Hf2S3Se (P3m1), (0001) in-plane biaxial strain of +3%; GW (G0W0@PBE); theoretical minimum direct band gap: 2.450 eV
Al2PAs (R3m), (0001) in-plane biaxial strain of -1%; HSE06@PBE; theoretical minimum direct band gap: 2.962 eV
InGaCdO4 (R3m); PBE+D3(BJ) (remark: doubtful: it includes the strain energy of another functional's geometry); formation energy: -1.53 eV per atom
Cd2Hg3Zn3S8 (P3m1); HSE06@PBE; theoretical band gap: 1.16 eV
Pb2ScNbO6 (P4/mmm), using the Ba2ScNbO6 cell parameters; DFT (PBEsol); theoretical minimum direct band gap: 1.458 eV; vs observed: unstrained Pb2ScNbO6 (alloy, Pm-3m): band gap = 3.2 eV (optical absorption edge)
ζ-Fe2N-type W2C, +2.4% uniaxial deformation along [001]; PET-MAD-S 1.6 (machine-learned potential); strain energy per atom: 5.470 meV per atom; applied uniaxial stress (σ > 0 for tension): 6.065 GPa
Ge2SeTe (P4/mmm); DFT (r2SCAN) (remark: without LO-TO splitting); top zone-centre optical mode: 90 cm^-1
Hf3Zr3Al6C10 (P-3m1), -3% uniaxial deformation along [0001]; DFT (PBEsol); D(E) averaged from about 0.4 eV below to about 0.4 eV above E_F: 0.094 states/eV per atom; strain energy per atom: 12.18 meV per atom; applied uniaxial stress (σ > 0 for tension): -10.76 GPa
BaCuB2O5 (C2); SCAN; maximum spin magnetic moment on a single atom: 0.685 μB
MgAl2O4 (Imma), (010) in-plane biaxial strain of +2.4%; PET-OMat-S (machine-learned potential) (remark: without LO-TO splitting); top zone-centre optical mode: 712 cm^-1; vs observed: unstrained MgAl2O4 (cubic spinel, Fd-3m): highest zone-centre phonon = 768 cm⁻¹ (single crystal, confocal Raman)
MgZnO2 (Cm); HSE06@PBE; theoretical band gap: 3.58 eV; vs observed: Mg0.5Zn0.5O (alloy): band gap = 4.5 eV (film, metastable solid solution)
Cu2ZnSnO4 (P-3m1), under 2 GPa pressure; DFT (LDA); D(E) averaged from about 0.2 eV below to about 0.2 eV above E_F: 0.465 states/eV per atom; spin polarisation in the vicinity of the Fermi level: -28.73 %; maximum spin magnetic moment on a single atom: 0.145 μB